## Mg16S15Cl (I-43m), (100) surface
r²SCAN results
workfunction: 3.94 eV

## tetragonal MnFeGa2 (I4/mmm), (111) slab
r²SCAN results
workfunction: 4.30 eV

## rhombohedral Sr3Ga2O6 (R-3c)
HSE results
calculated energy band gap: 4.76 eV

## tetragonal Ag2ZnSiTe4 (I-4)
r²SCAN+rVV10 results
formation enthalpy: -0.19 eV/atom

## La2Pt3Ge (R-3m), (01-15) surface
r²SCAN results
surface energy per unit area: 1.02 J/m²

## orthorhombic CuCdVO4 (Cmcm)
r²SCAN+U+rVV10 results
calculated energy band gap: 1.72 eV

## TlSe-type thallium indium ditelluride
r²SCAN results
incompressibility: 23 GPa
measured: bulk modulus 19.4 GPa (tetragonal TlSe-type (B37), powder, high-pressure synchrotron XRD)

## hexagonal VAl5 (P6_322), (11-21) slab
r²SCAN results
surface energy per unit area: 1.36 J/m²

## cubic BaPtSn (P2_13)
r²SCAN results
density: 8.20 g/cc
signed distance to the hull of all other phases (positive above): -92 meV/atom
cohesive energy of the solid: 4.62 eV/atom
N(E_F): 0.20 per eV per atom

## orthorhombic Fe3Ni8 (Cmmm)
r²SCAN results
density: 8.84 g/cc
signed distance to the hull of all other phases (positive above): 3 meV/atom
cohesive energy of the solid: 4.78 eV/atom
N(E_F): 0.63 per eV per atom

## A15 triniobium tin (Pm-3n), (110) slab
r²SCAN results
non-dissociative CH4 adsorption energy with the r2SCAN functional: -0.34 eV

## orthorhombic Ti5Rh6Cu (Immm)
r²SCAN results
signed spin polarisation of the current (majority +, minority −): 0.00 %
minimum plasma frequency over all directions: 1.99 eV
highest Drude plasma frequency along any direction: 5.05 eV
electron mean free path–resistivity product λρ_0: 13.8 10⁻¹⁶ Ω m²
resistivity–mean free path product along the most favorable axis: 6.3 10⁻¹⁶ Ω m²
ρ × λ (worst-case axis): 36.5 10⁻¹⁶ Ω m²

## orthorhombic Gd2TiO5
r²SCAN+U results
O vacancy formation energy E_vac at the surface: 5.91 eV

## Sr2Co3O8 (R-3m)
r²SCAN results
G: 51 GPa
Young's modulus (Y): 137 GPa

## Cu2Ga2TeS3 (C2), neutral Te vacancy
r²SCAN+rVV10 results
total magnetic moment difference (cell with one vacancy minus perfect cell): 0.00 μB

## LaCuSi (P63/mmc)
r²SCAN results
formation enthalpy: -0.67 eV/atom

## Ag2CdSiSeS3 (Cm)
an optimally tuned hybrid with spin-orbit coupling results
calculated energy band gap: 2.26 eV

## NiAs-type CuSn
r²SCAN results
formation enthalpy: 0.01 eV/atom

## zincblende cadmium telluride, (110) slab
DD-RSH-CAM, as a correction to r²SCAN+rVV10 results
depth of the valence band maximum below the vacuum level from DD-RSH-CAM: 5.93 eV
EA (DD-RSH-CAM): 3.96 eV
measured: ionisation energy 5.8 eV ((110) face); CdTe (zinc blende, F-43m): electron affinity 4.28 eV (300 K)

## orthorhombic Sr3Ni4Ge4 (Immm)
r²SCAN results
G: 38 GPa
Young's modulus (Y): 98 GPa

## monoclinic Y2Fe14Ga3C2 (C2/m)
r²SCAN results
site magnetic moment (max.): 2.85 μB
magnetization: 1.44 T
unsigned degree of spin polarisation at E_F: 3 %
E(lowest non-FM order) − E(FM): 47 meV per magnetic atom

## orthorhombic LiCdVO4 (lithium cadmium vanadate) (Cmcm)
HSE results
calculated lowest direct bandgap: 4.46 eV

## hexagonal SrAl2O4 (strontium aluminate) (P6_3), start: r²SCAN
G0W0@r²SCAN results
minimum over k of E_c(k) − E_v(k) in r2SCAN-based G0W0: 7.19 eV
E_g,dir − E_g (G0W0 on r2SCAN): 0.00 eV
measured: SrAl2O4 (P21): optical gap 6.5 eV (onset of fundamental absorption in VUV spectra)

## trigonal ZrSe2 (zirconium diselenide) (P-3m1), point defect Fe_i
the study of a defect (r²SCAN+rVV10, against HSE06's band edges) results
E_form (mid-gap Fermi level, growth conditions favoring the defect): -0.22 eV
energy to form the interstitial from its elemental reservoir at a mid-gap Fermi level: -0.22 eV